Computed values

Compound, Space group, System, Functional, Remark, Result, measured
Sr3Si2Sb4, C2/c, -, PBEsol+D3, doubtful, me* 0.46 m0, -
elpasolite InKRb2F6, -, "(001) biaxial strain, ε∥ = +3.6%, ε⊥ = 0", r²SCAN, -, mean nearest-neighbor separation 2.372 angstrom; minimum first-shell distance around In 2.072 angstrom; longest In–X distance (X = first-shell neighbor) 2.105 angstrom, -
Sn3S2Se4, -, "sheet, -0.8% biaxial strain in its plane", optB88-vdW, -, theoretical minimum direct band gap 0.787 eV, -
Ti2GeO6, C222, uniaxial [100] strain of -1.2%, GGA-PBEsol, -, longest Ge–X distance (X = first-shell neighbor) 1.743 angstrom; mean strain normal to the load axis 0.452 %, -
columbium (Nb), Fm-3m, -, PW91, -, average DOS within approximately ±0.2 eV of the Fermi level 1.498 states/eV per atom; ⟨vF⟩ 5.166 10⁵ m/s, -
Al3NiPtMo, Amm2, -, GGA-PBEsol, -, average DOS within approximately ±0.2 eV of the Fermi level 0.686 states/eV per atom, -
CuRh, P63/mmc, -, GGA-PBE, -, density 10.41 g/cc; mean nearest-neighbor separation 2.647 angstrom; length of lattice vector a 2.669 angstrom; length of lattice vector c 8.611 angstrom; mean distance d_avg of the 12 nearest atoms from the Rh site 2.658 angstrom, -
Zr2S2SeTe, P3m1, -, DFT-LDA, -, average DOS within approximately ±0.2 eV of the Fermi level 0.200 states/eV per atom, -
InCuAg2, P3m1, P = 5 GPa, DFT-LDA, -, average DOS within approximately ±0.2 eV of the Fermi level 0.257 states/eV per atom, -
Ga5In2As7, R3m, (0001) in-plane biaxial strain of +2%, GGA-PBE, -, ε⊥ (normal to the (0001) plane) -0.912 %, -
TlSbO3, R-3, -, GGA-PBEsol, -, direction-averaged hole mass mh (harmonic mean) 1.063 m0, -
PbMgO2, P4mm, -, r2SCAN+D3(BJ), doubtful, direction-averaged hole mass mh (harmonic mean) 0.995 m0, -
Na2CuGe2O6, P21/c, -, GGA-PBEsol, -, net magnetic moment μ 0.09 Bohr magnetons per atom, -
Zr3HfC4, C2/m, (010) in-plane biaxial strain of +1.5%, GGA-PBEsol, "doubtful: the k-mesh, or the interpolation on it, may be too coarse", average DOS within approximately ±0.2 eV of the Fermi level 0.153 states/eV per atom, -
Ti3ScN4, Pm-3m, constrained to the ScAl3N4 lattice, DFT-LDA, -, average DOS within approximately ±0.2 eV of the Fermi level 0.363 states/eV per atom, -
magnesium telluride (MgTe), P63mc, -, HSEsol, -, theoretical band gap Eg 3.15 eV, MgTe (F-43m): band gap 3.5 eV (quoted in the Experimental column of Table 1)
VFeSb, F-43m, -, LDA (VWN), doubtful: the gap is so narrow that the bands may be inverted, direction-averaged hole mass mh (harmonic mean) 1.074 m0, -
W2Mo2S3Se5, Pm, -, HSE, -, theoretical band gap Eg 1.26 eV, -
cadmoselite (cadmium(II) selenide), -, uniaxial [0001] strain of +1%, bond-order (force field), -, elastic strain energy 0.580 meV/atom; stress along the uniaxial loading direction (positive for tension) 0.679 GPa, -
GaInN2, Cm, "uniaxially strained by +3% along [100], zero transverse strain", HSE06@PBE, -, theoretical minimum direct band gap 1.046 eV, "In0.5Ga0.5N (alloy, wurtzite, P63mc): band gap 1.75 eV (film, 295 K, optical absorption)"
tin(II) oxide (SnO), -, "2D sheet, +2% in-plane biaxial strain", GGA-PBEsol, -, conduction band minimum below the vacuum level 2.62 eV, -
α-rhombohedral elemental boron, -, uniaxial [1-100] strain of +1.5%, GGA-PBEsol, -, mean strain normal to the load axis -0.203 %, -
Sb3Fe2AlO9, Cmmm, -, PET-OMat-S (machine-learned potential), -, lowest optical phonon frequency at Γ (imaginary shown as negative) -270.1 cm⁻¹, -
In6GaP5As2, I4mm, +2.4% biaxial strain in the (001) plane, r²SCAN, -, elastic strain energy 8.000 meV/atom; average in-plane stress (tensile positive) 2.732 GPa, -
BiPtHg, P4/nmm, P = 1.5 GPa, r²SCAN, doubtful, average DOS within approximately ±0.2 eV of the Fermi level 0.455 states/eV per atom, -
GeSb2Se2Te2, R-3m, -, GGA-PBEsol, -, mean atomic volume 26.1 Å3/atom, -
Al2AsSb, P3m1, -1% biaxial strain in the (0001) plane, WC, -, elastic strain energy 2.226 meV/atom; average in-plane stress (tensile positive) -1.385 GPa, -
Ba2TiSnO6, P4/mmm, +1% biaxial strain in the (001) plane, HSE, "doubtful: the step to a band edge, which was taken from another method's bands, may not hold here", theoretical band gap Eg 3.21 eV, -
MnNaAs, P4/nmm, (110) in-plane biaxial strain of +1.2%, GGA-PBEsol, -, length of lattice vector a 4.043 angstrom; length of lattice vector c 7.110 angstrom; density 4.369 g/cc; mean nearest-neighbor separation 2.666 angstrom; minimum first-shell distance around Na 3.025 angstrom; longest Na–X distance (X = first-shell neighbor) 3.565 angstrom, "unstrained MnNaAs (Cu2Sb type, P4/nmm): density 4.09 g/cm³ (measured density); unstrained MnNaAs (P4/nmm): a = 4.206, c = 7.077 Å (neutron powder diffraction)"
AlGaTa2, Cmmm, -, MACE-MPA-0 (machine-learned potential), -, lowest optical phonon frequency at Γ (imaginary shown as negative) 47.77 cm⁻¹, -
In2Pt, Fm-3m, (001) in-plane biaxial strain of -1%, GGA-PBEsol, -, lowest optical phonon frequency at Γ (imaginary shown as negative) 134.6 cm⁻¹, -
AlBAs2, P-3m1, -, r2SCAN+rVV10, -, average DOS within approximately ±0.2 eV of the Fermi level 0.318 states/eV per atom, -